DFT results

1. SrSi2 (P-3m1): PET-OMat-S (machine-learned potential) G<sub>Hill</sub> 38.45 GPa, VRH Young's modulus 93.08 GPa, elastic stiffness c11 115.9 GPa, elastic stiffness c12 41.42 GPa, elastic stiffness c13 23.89 GPa, elastic stiffness c33 83.02 GPa
2. Hf3Nb2C5 (I4/mmm): PET-MAD-S 1.6 (machine-learned potential) compression modulus 245 GPa
3. Al<sub>2</sub>Ga<sub>3</sub>InN<sub>6</sub> (Cm, #8), -0.75% biaxial strain in the (001) plane: DFT (PBE) a-axis lattice constant 16.77 Å, b-axis length 3.212 Å, c-axis lattice parameter 5.301 Å, theoretical density 5.374 g/cm^3, mean nearest-neighbour distance 1.934 Å, smallest first-neighbour distance of indium 2.103 Å
4. Fe5Pt3 (Im-3m): DFT (PBE) theoretical density 13.01 g/cm^3, mean nearest-neighbour distance 2.617 Å, a-axis lattice constant 6.043 Å, average nearest-neighbor distance at the 8-coordinate Pt site 2.617 Å
5. Co<sub>5</sub>Ir (C2/m, #12), +1% uniaxial strain along [100]: DFT (PBEsol) total magnetic moment per atom 1.35 μB/atom
6. ZrP<sub>5</sub> (Cmcm, #63): PBE+D3(BJ) DOS within ~0.4 eV of E<sub>F</sub> 0.364 states/eV per atom
7. Hf5S2Se8 (P-3m1), +3% biaxial strain in the (0001) plane: PBE+D3(BJ) energy difference ΔE with respect to the unstrained lattice 18.16 meV atom⁻¹, avg. in-plane stress (+ = tension) 3.949 GPa
8. Sn2GeSi (R3m), +3.6% biaxial strain in the (0001) plane, other dimensions held: PET-OMat-S (machine-learned potential) energy difference ΔE with respect to the unstrained lattice 25.84 meV atom⁻¹, avg. in-plane stress (+ = tension) 3.651 GPa
9. CrSi2-type TaGe<sub>2</sub>, -4.5% biaxial strain in the (10-10) plane: DFT (PBE) V/N 15.4 Å³ per atom; vs expt.: unstrained TaGe2 (P6222): volume 15.79 Å³/atom (diffraction)
10. AlGaP<sub>2</sub> (P-4m2, #115): DFT-LDA hole conductivity effective mass (directional harmonic mean) 0.261 m_e
11. AlZnScC<sub>2</sub> (P-4m2, #115): PBE0 calculated E<sub>g</sub> (direct) 2.184 eV
12. TiHfPb<sub>2</sub>O<sub>6</sub> (Pmm2, #25): PW91 calculated bandgap energy 2.35 eV